Computed values

Task: estimate the HSE06@PBE result for YGaO₃ (R-3c).
Answer: computed bandgap 5.27 eV

When Cu (Fm-3m) is measured, the mean surface energy is 1.78 J/m².
Task: estimate the PET-OMAD-S (machine-learned potential) result for a (110)-oriented surface of fcc Cu (7.5 Å thick film).
Answer: specific surface energy 1.96 J/m2

Q: What does DFT (LDA) give for V(As) (q = 0) (site 1 of 4) in ordered Al₀.₅Ga₀.₅As (Cm) (cell size N_atoms = 36)?
A: The mean radial displacement of the defect's first coordination shell (positive outward) is -0.279 Å and the largest displacement of a host atom is 0.465 Å.

Task: estimate the DFT (LDA) result for a freestanding sheet of ordered FeS₀.₅Se₀.₅ (P4mm) (3L) (remark: doubtful).
Answer: density of states within about 0.2 eV of the Fermi energy 0.632 states/eV per atom

Q: What does DFT (r2SCAN) give for S substituting for N in In2NAs (P3m1) (1 in 9)?
A: The density of states within about 0.4 eV of the Fermi energy is 0.129 states/eV per atom.

Q: What does r2SCAN+D3(BJ) give for Cl(S) (site 7 of 7) in ordered WS₁.₇₅Se₀.₂₅ (P3m1) (1-in-21 replacement)?
A: The a-axis lattice constant is 3.184 Å, the c-axis lattice parameter is 24.98 Å, the ⟨d⟩ from the doped site to its 3 NNs is 2.542 Å and the volume change per atom is 0.085 %.

Q: What does DFT (PBEsol) give for S(N) (next to 1 Ga and 3 In) in ordered In₀.₅Ga₀.₅N (R3m) (with 25% sulfur) (remark: doubtful: the moment doesn't fit the electron count, so bands are partly filled on this k-mesh)?
A: The cell spin magnetic moment is 0.570 μ_B and the maximum site-projected spin moment is 0.118 μ_B.

Task: estimate the DFT (PBE) result for V(Zn) (q = 0) (12-fold site) in Ir₂Zn₁₁ (I-43m) (in the iridium-rich limit, using a cell of 26 atoms) (remark: doubtful: it includes the strain energy of another functional's geometry).
Answer: ΔE_f 1.07 eV

Task: estimate the DFT (r2SCAN) result for a (010)-oriented surface of ordered CoSi₀.₂₅Ge₀.₇₅ (Cm) (3.6 Å thick film) (remark: doubtful: it includes the strain energy of another functional's geometry).
Answer: specific surface energy 1.74 J/m2

Task: estimate the DFT (PBE) result for L11 NiCu.
Answer: average v_F 3.339 10⁵ m/s

Q: What does DFT (LDA) give for Si(Ga) in a sheet of GaTeCl (1-in-12 replacement)?
A: The cell spin magnetic moment is 1 μ_B and the maximum site-projected spin moment is 0.125 μ_B.

Q: What does DFT (PBE) give for V(C) (q = 0) (next to 3 Ta and 1 W) in TaWSi₂C₄ (P3m1) (cell size N_atoms = 32)?
A: The mean radial displacement of the defect's first coordination shell (positive outward) is -0.259 Å and the largest displacement of a host atom is 0.294 Å.

Q: What does DFT (LDA) give for a (001)-oriented surface of NiAl₂ (Immm) (12.0 Å thick film)?
A: The workfunction is 4.12 eV.

Q: What does DFT (PBE) give for a (100)-oriented surface of YSc₂InN₄ (I-4m2) (9.3 Å thick film)?
A: The computed lowest direct band-gap energy E_dir is 1.029 eV.

Q: What does B3LYP give for a (010)-oriented surface of monoclinic Cu₂GeS₃ (Cc) (17.0 Å thick film)?
A: The VBM depth below vacuum is 5.89 eV.

Task: estimate the r2SCAN+rVV10 result for In₄AsPN₂ (P-42m).
Answer: volume per atom 20.6 Å^3/atom

Task: estimate the DFT (PBE) result for a (100)-oriented surface of Ca₃GaAl₂Sb (Imm2) (4.3 Å thick film).
Answer: specific surface energy 0.71 J/m2

Q: What does PBE+D3(BJ) give for Sb(Mo) (site 1 of 3) in ordered W₀.₂₅Mo₀.₇₅S₁.₂₅Se₀.₇₅ (Cm) (1-in-6 replacement)?
A: The a-axis lattice constant is 25.11 Å, the cell parameter along the b axis is 3.274 Å, the c-axis lattice parameter is 5.670 Å, the ⟨d⟩ from the doped site to its 6 NNs is 2.606 Å and the volume change per atom is 3.826 %.

Task: estimate the DFT (PBE) result for TiMoWReS8 (Pmm2).
Answer: computed bandgap 0.00 eV

Q: What does r2SCAN+rVV10 give for ZrMoSeTe3 (Pm)?
A: The density of states within about 0.4 eV of the Fermi energy is 0.337 states/eV per atom.

Experimentally, MgO (Fm-3m) has an ionisation energy of 9.1 eV (UPS).
Task: estimate the r2SCAN+rVV10 result for the (11-20) surface of wurtzite MgO (P63mc) (9.9 Å film).
Answer: VBM depth below vacuum 5.95 eV

Q: What does PBE+D3(BJ) give for Cl(S) (next to 3 Mo) in TaMoS₂Se₂ (P3m1) ((0001)-oriented, in-plane biaxial strain of -1.5%, 1 of 8 sites doped)?
A: The density of states within about 0.4 eV of the Fermi energy is 0.434 states/eV per atom.

Q: What does DFT (PBE) give for a (110)-oriented surface of B2 IrAl (Pm-3m) (4.2 Å thick film)?
A: The density of states within about 0.2 eV of the Fermi energy is 0.730 states/eV per atom.

In the lab, TiSi2 (Fddd) shows a volume of 14.14 Å³/atom (diffraction).
Task: estimate the DFT (PBE) result for C49 TiSi2 (Cmcm).
Answer: volume per atom 14.3 Å^3/atom

Experiment gives TiSi (Pnma) a formation enthalpy of -39.2 kcal/mol (298 K).
Task: estimate the DFT (PBE) result for FeB-type TiSi (Pnma) (remark: doubtful: it includes the strain energy of another functional's geometry).
Answer: ΔH_f -0.77 eV/atom

Q: What does DFT (PBEsol) give for SnSi4C5 (R3m)?
A: The a-axis lattice constant is 3.177 Å and the c-axis lattice parameter is 39.23 Å.

Task: estimate the PBE+D3(BJ) result for the (11-20) surface of Al2PAs (R3m) (7.9 Å film) (remark: doubtful: it includes the strain energy of another functional's geometry).
Answer: specific surface energy 1.08 J/m2

Q: What does MACE-MPA-0 (machine-learned potential) give for CdInGaSe₄ (P222)?
A: The bulk modulus K is 32 GPa.

Task: estimate the rev-vdW-DF2 result for V(Se) (q = 0) in ordered W₀.₂₅Mo₀.₇₅Se₀.₅Te₁.₅ (Pmm2) (24-atom supercell, referenced to the pure elements).
Answer: ΔE_f 3.31 eV

When bulk AgGaS2 (I-42d) is measured, the band gap is 2.7 eV.
Q: What does DFT (LDA) give for a (110)-oriented surface of chalcopyrite AgGaS₂ (5.9 Å thick film)?
A: The computed lowest direct band-gap energy E_dir is 1.659 eV.

Task: estimate the MACE-MPA-0 (machine-learned potential) result for a (100)-oriented surface of ordered Hf₀.₅Zr₀.₅Se₂ (I-4m2) (5.3 Å thick film).
Answer: specific surface energy 0.10 J/m2

Task: estimate the PET-OMat-S (machine-learned potential) result for CoPd₂Ni (Pmmm).
Answer: bulk modulus K 158 GPa